First-principles data

r2SCAN+rVV10 predicts that the (001) InAlSe2 surface (space group C2/c, No. 15) has a γ_surf of 0.17 J m-2.
HSE06+D3 predicts that HgCdTeSe (space group R3m, No. 160) has a computed band gap of 0.48 eV.
DFT (r2SCAN) gives Ca2C3H3Br4 (space group P-3, No. 147) a heat of formation of -1.21 eV atom⁻¹.
r2SCAN+rVV10 gives the (001) InVO4 surface (space group P-1, No. 2) a γ_surf of 0.80 J m-2.
DFT (r2SCAN) predicts that Ca8Al3 (space group C2/m) has a density ρ of 1.89 g/cc, a cohesive energy of 2.66 eV atom⁻¹ and a density of states at the Fermi level of 0.326 per eV per atom.
DFT (r2SCAN) predicts that Hf2O(AsO4)2 (space group C2/m) has a magnetization M of 0.00 Bohr magnetons per atom.
DFT (r2SCAN) gives the (01-12) surface of Ti2Cu2O (space group P-3m1) a work function φ of 3.38 eV.
r2SCAN+rVV10 predicts that LaC9 (space group P6/mmm, No. 191) has a mean atomic volume of 11.3 Å³/atom.
DFT (r2SCAN) predicts that PtSi2 (space group Fm-3m) has an incompressibility of 168 GPa.
DFT (r2SCAN) predicts that NiGeS (space group Pca2_1, No. 29) has a shear elastic modulus of 86 GPa and a modulus of elasticity of 210 GPa.
DFT (r2SCAN) predicts that CaAlBO4 (space group Pnma, No. 62) has a mean atomic volume of 10.1 Å³/atom. Experiment gives CaAlBO4 (Ccc2) a volume of 12.89 Å³/atom (diffraction).
DFT (r2SCAN) predicts that TlZnO(AsO4) (space group Pnnm, No. 58) has a density ρ of 5.88 g/cc, an energy above the convex hull of competing phases of 59 meV per atom and a cohesive energy of 3.79 eV atom⁻¹.
r2SCAN+rVV10 gives ZnBe4Se4S (space group P21) a density ρ of 4.28 g/cc and a cohesive energy of 4.06 eV atom⁻¹.
hybrid DFT (HSE06) gives ZrIrAl (space group P6_3/mcm, No. 193) a computed band gap of 0.12 eV.
r2SCAN+rVV10 predicts that the (02-21) NiPdSb2 surface (space group P-3m1, No. 164) (no spin) has a γ_surf of 1.14 J m-2.
r2SCAN+rVV10 predicts that Y4SbAs3 (space group Pm-3m, No. 221) has a magnetization M of 0.00 Bohr magnetons per atom.
DFT (PBEsol) predicts that La3SnN (space group R-3m) has a shear elastic modulus of 35 GPa and a modulus of elasticity of 89 GPa.
r2SCAN+rVV10 predicts that In8Se7S5 (space group Imm2) has a heat of formation of -0.70 eV atom⁻¹.
DFT (r2SCAN) gives the (001) Ta4Ni2Rh7Pt7 surface (space group P4/mmm, No. 123) a γ_surf of 1.96 J m-2.
r2SCAN+rVV10 predicts that AlTe (space group C2/m, No. 12) has a mean atomic volume of 31.5 Å³/atom.
B3LYP predicts that Ca15Sn16RuO48 (space group R3, No. 146) has a computed band gap of 2.41 eV.
hybrid DFT (HSE06) gives ThPI (space group R-3m, No. 166) a computed E_g^dir of 1.79 eV.
r2SCAN+rVV10 predicts that the (100) surface of SrWO4 (space group I41/amd) has a γ_surf of 0.48 J m-2.
DFT (r2SCAN) predicts that ZrTaN (space group P4/nmm, No. 129) has a magnetization M of 0.00 Bohr magnetons per atom.